- SnPtO4 (tin platinum oxide) in Cmmm, (100)-plane biaxial strain: -1.5%: r2SCAN volume per atom 11.2 Å³/atom
- Zr4SnC2Sb in P-6m2, under an applied pressure of 3 GPa: PET-OMat-S (machine-learned potential) volume per atom 17.7 Å³/atom
- LiSbF6 in Fm-3m: PBEsol volume per atom 15.1 Å³/atom
- Hg3Zn4S3Te4 in R3m: PET-OMat-S (machine-learned potential) volume per atom 28.3 Å³/atom
- intermetallic Rh5Ni2 in I4/mmm, under an applied pressure of 2 GPa: PBEsol volume per atom 12.6 Å³/atom
- Ag2ZnSnS3Te in Cm, Cm order with 67% unlike pairs: PBEsol volume per atom 24.2 Å³/atom
- Mg2PbHg4Se7 in R3m: r2SCAN volume per atom 29.9 Å³/atom
- La2CdZnBi2O2 in P-4m2: BEEF-vdW volume per atom 24.1 Å³/atom
- Fe4ZnGa3 in R-3m: r2SCAN (remark: doubtful) volume per atom 13.0 Å³/atom
- Ti5Pb3 in P63/mcm, +1.2% uniaxial strain along [0001]: PBEsol volume per atom 19.6 Å³/atom
- BNH2 in P43212: rVV10 volume per atom 9.2 Å³/atom; vs measured: volume = 10.14 Å³/atom (diffraction)
- intermetallic FeGaAl in I4mm, under an applied pressure of 4 GPa: r2SCAN volume per atom 12.2 Å³/atom
- Si8Ge3C3Sn2 in Pm: PBEsol volume per atom 17.8 Å³/atom
- TaV2Ge2 in P4/mbm, +1% uniaxial strain along [100]: LDA volume per atom 14.2 Å³/atom
- O in C2/m, under an applied pressure of 6 GPa: r2SCAN+D3(BJ) volume per atom 9.4 Å³/atom
- tetragonal TaRu, (100)-plane biaxial strain: -0.5%: TM volume per atom 15.6 Å³/atom; vs measured: unstrained TaRu (P4/mmm): volume = 15.37 Å³/atom (diffraction)
- Na2Cr2O7 in C2/m: PBEsol volume per atom 14.9 Å³/atom; vs measured: Na2Cr2O7 (P-1): volume = 14.97 Å³/atom (diffraction)
- Cs2CuSbCl6 in Fm-3m: MACE-MPA-0 (machine-learned potential) volume per atom 29.6 Å³/atom
- ScNiCr2O6 (scandium nickel chromium oxide) in R3: MACE-MPA-0 (machine-learned potential) (remark: not the ground state) volume per atom 10.4 Å³/atom
- orthorhombic CaZrO3 in Pnma, under an applied pressure of 4 GPa: HSE06 volume per atom 12.6 Å³/atom; vs measured: CaZrO3 (Pnma) at ambient pressure: volume = 12.87 Å³/atom (diffraction)
- AgPb2GaS4 (silver lead gallium sulfide) in Pmn21: r2SCAN volume per atom 27.4 Å³/atom
- C3H20N4Se10 in Fmm2: HSE06+D3 volume per atom 16.0 Å³/atom
- intermetallic CuCo3Ni2 in Amm2: PBEsol volume per atom 10.6 Å³/atom
- Mn3TeO8 in P2: SevenNet-l3i5 (machine-learned potential) volume per atom 10.9 Å³/atom
- Mo2NiCuAl4 in Amm2: HSE06 volume per atom 13.7 Å³/atom
- intermetallic Sc4CoPd2Zn in R-3m: MACE-MPA-0 (machine-learned potential) volume per atom 17.6 Å³/atom
- Rb4Te3Se in Pm: revTPSS volume per atom 39.0 Å³/atom
- CsCdBiBr6 (cesium cadmium bismuth bromide) in P312: r2SCAN volume per atom 41.9 Å³/atom
- CsEuTe2 (cesium europium telluride) in P63/mmc, uniaxial strain ∥ [0001]: +2.4%: PET-OMat-S (machine-learned potential) volume per atom 43.2 Å³/atom
- Sr2Cu3O5 (strontium copper oxide) in Immm, (001)-plane biaxial strain: -1.5%: r2SCAN volume per atom 12.2 Å³/atom
- intermetallic NbCu2 in I4/mmm: MS2 volume per atom 13.5 Å³/atom
- Zr4MoN4 (zirconium molybdenum nitride) in I4/m: PBEsol volume per atom 12.5 Å³/atom